formula  symmetry  system  method  result  observed
Ni2AgSi  P4/mmm  -  r2SCAN  formation energy -0.2 eV per atom  -
YInI₆  C2  nanosheet, number of layers: 3  HISS  theoretical smallest direct gap 3.047 eV  -
BaSr₂AlO₄F  I4/mcm  cadmium on the strontium site, site fraction 1/8  HSE06  lattice constant a 6.876 Å; lattice constant c 11.12 Å; mean distance from the doped site to its 8 nearest neighbours 2.558 Å; change in volume per atom -1.416 %  -
SrNb₂O₆  P3̄1m  -  r2SCAN  theoretical band gap 4.2 eV  SrNb2O6 (P21/c): band gap 4.18 eV (powder, UV-vis diffuse reflectance absorption edge)
Ti₅V₃C₂N₂ (010)  Cm  thickness t = 3.4 Å  PBEsol  density of states within about 0.2 eV of the Fermi level 1.017 states/eV per atom  -
ZrSiC₂  P3m1  indium on the zirconium site, site fraction 1/9  WC  theoretical widest gap near the Fermi level 0.593 eV; theoretical gap between filled and empty levels 0.000 eV  -
CrTiZrN₃  I4mm  -  HSE06  density of states within about 0.2 eV of the Fermi level 0.262 states/eV per atom; spin polarisation near the Fermi level -9.56 %; largest spin moment on one atom 2.811 μB  -
A15 Ta₃Sn  -  molybdenum on the tin site, site fraction 1/8  GAM  density of states within about 0.4 eV of the Fermi level 0.909 states/eV per atom  -
Y₅SbBi₄ (110)  I4/m  thickness t = 13.9 Å  PBEsol  surface energy 0.9 J/m²  -
Y2NBi  P4/nmm  (100) surface, 4.5 Å film  PBEsol  theoretical smallest direct gap 0.837 eV  -
CsPdF₆  R3̄m  copper on the palladium site, site fraction 1/8  r2SCAN  substitution energy 0.5 eV  -
LuH₂O₂Cl (010)  P2₁/m  thickness t = 6.9 Å  HSE12  ionization energy 8.5 eV  -